Calculations on a two-dimensional crystal of Nb2Se3Te with GGA-PBE yield a density of states within about 0.2 eV of the Fermi level of 0.883 states/eV per atom.
Calculations on trigonal PtWSe4 [P3m1, no. 156] with rev-vdW-DF2 (remark: doubtful) yield a density of states within about 0.2 eV of the Fermi level of 0.196 states/eV per atom.
Calculations on orthorhombic VWC [Pmn21, no. 31] (+1.6% uniaxial strain parallel to [100]) with revPBE yield a density of states within about 0.2 eV of the Fermi level of 0.533 states/eV per atom.
Calculations on hexagonal WZrS4 [P-6m2, no. 187] with LDA (remark: doubtful) yield a density of states within about 0.2 eV of the Fermi level of 0.198 states/eV per atom.
Calculations on T′-Pr2CuO4 [I4/mmm] (+2.4% biaxial strain in the (001) plane, other dimensions held) with GGA-PBE yield a density of states within about 0.2 eV of the Fermi level of 1.767 states/eV per atom, a spin polarisation near the Fermi level of 95.23 %, a largest spin moment on one atom of 1.723 μB, an energy relative to the unstrained cell of 17.60 meV/atom and a mean in-plane stress, positive in tension of 8.717 GPa. In experiments on unstrained Pr2CuO4 (I4/mmm), the ordered moment is 0.4 μB (for Cu, neutron scattering).
With r²SCAN, we obtain for SrFeSiO2 [P4/mmm] a density of states within about 0.2 eV of the Fermi level of 0.355 states/eV per atom, a spin polarisation near the Fermi level of -8.98 % and a largest spin moment on one atom of 2.930 μB.
Calculations on tetragonal PbZnTe2 [I4/mcm, no. 140] with SCAN yield a density of states within about 0.2 eV of the Fermi level of 0.465 states/eV per atom.
Calculations on trigonal TiMoS3Se [P3m1, no. 156] with PBE+D3(BJ) (remark: doubtful) yield a density of states within about 0.2 eV of the Fermi level of 0.269 states/eV per atom.
Calculations on cubic Fe3Si [Pm-3m, no. 221] with GGA-PBEsol yield a density of states within about 0.2 eV of the Fermi level of 0.890 states/eV per atom, a mean Fermi velocity of 2.146 10⁵ m/s, a spin polarisation near the Fermi level of -49.51 % and a largest spin moment on one atom of 2.032 μB. When Fe3Si (DO3 ordered, Fm-3m) is measured, the ordered moment is 1.35 μB (for Fe, polarized neutron diffraction).
With WC, we obtain for tetragonal Zr2Fe4SnC [P4/mmm, no. 123] (constrained to the Ti2Fe4SnC lattice) (remark: doubtful) a density of states within about 0.2 eV of the Fermi level of 0.309 states/eV per atom.
With r²SCAN, we obtain for omega-Ta a density of states within about 0.2 eV of the Fermi level of 0.974 states/eV per atom and a mean Fermi velocity of 4.940 10⁵ m/s.
With LDA, we obtain for TiMoTe4 [P-6m2] (+2.25% shear strain between [1-100] and [11-20]) a density of states within about 0.2 eV of the Fermi level of 0.361 states/eV per atom.
Calculations on trigonal ZnGe2SiO5 [P3m1, no. 156] with GGA-PBE yield a density of states within about 0.2 eV of the Fermi level of 0.113 states/eV per atom.
With WC, we obtain for rock-salt TiN [Fm-3m, no. 225] a density of states within about 0.2 eV of the Fermi level of 0.405 states/eV per atom, a mean Fermi velocity of 7.274 10⁵ m/s, a shear modulus (Hill average) of 198.6 GPa, a Young's modulus (Hill average) of 487.1 GPa, an elastic constant C11 of 631.6 GPa and an elastic constant C12 of 129.1 GPa. As measured, it has a shear modulus of 192 GPa (cubic), a Young's modulus of 345 GPa, a C11 of 625 GPa (cubic) and a C12 of 165 GPa (cubic).
With revPBE, we obtain for ε-FeSi-type NiSi a density of states within about 0.2 eV of the Fermi level of 0.343 states/eV per atom.
Calculations on Zr2VW3 [Cmmm] with GGA-PBEsol yield a density of states within about 0.2 eV of the Fermi level of 1.042 states/eV per atom.
With GGA-PBEsol, we obtain for a sheet of MoReS2Se2 a density of states within about 0.2 eV of the Fermi level of 0.473 states/eV per atom.
Calculations on Ta3Nb3Si4 [Amm2] (+1.6% biaxial strain in the (001) plane) with GGA-PBEsol yield a density of states within about 0.2 eV of the Fermi level of 0.642 states/eV per atom.
Calculations on fluorite-type LaH2 [Fm-3m] (-0.75% uniaxial strain along [001]) with GGA-PBEsol yield a density of states within about 0.2 eV of the Fermi level of 0.318 states/eV per atom, a mean Fermi velocity of 5.072 10⁵ m/s, an energy relative to the unstrained cell of 0.144 meV/atom and a uniaxial stress, positive in tension of -0.413 GPa.
With GGA-PBEsol, we obtain for a two-dimensional crystal of NbWS2Te2 (biaxial in-plane strain ε = +0.5%) a density of states within about 0.2 eV of the Fermi level of 0.740 states/eV per atom.
With GGA-PBEsol, we obtain for orthorhombic Ag2NiSn [Pmn21, no. 31] (-2.4% biaxial (010) strain at constant perpendicular cell length) a density of states within about 0.2 eV of the Fermi level of 0.444 states/eV per atom, an energy relative to the unstrained cell of 17.55 meV/atom and a mean in-plane stress, positive in tension of -7.647 GPa.
With LDA, we obtain for alpha-Sn [Fd-3m] a density of states within about 0.2 eV of the Fermi level of 0.068 states/eV per atom, a shear modulus (Hill average) of 22.94 GPa, a Young's modulus (Hill average) of 58.79 GPa, an elastic constant C11 of 66.29 GPa, an elastic constant C12 of 34.12 GPa and an elastic constant C44 of 29.10 GPa. In experiments on it, the C11 is 69 GPa (semiconducting form), the C12 is 29.3 GPa (gray tin) and the C44 is 36.2 GPa (inelastic neutron scattering). In experiments on Sn (I41/amd), the shear modulus is 20.8 GPa (polycrystal, rolled) and the Young's modulus is 44.3 GPa (tensile).
With GGA-PBE, we obtain for tetragonal YTaAg3Ga3 [P-4m2, no. 115] (+1.5% (110) biaxial strain) (remark: doubtful) a density of states within about 0.2 eV of the Fermi level of 0.524 states/eV per atom.
Calculations on L21 ZnCo2Ge (constrained to the FeCo2Ge lattice) with GGA-PBEsol yield a density of states within about 0.2 eV of the Fermi level of 0.656 states/eV per atom, a mean Fermi velocity of 2.570 10⁵ m/s and a largest spin moment on one atom of 0.000 μB.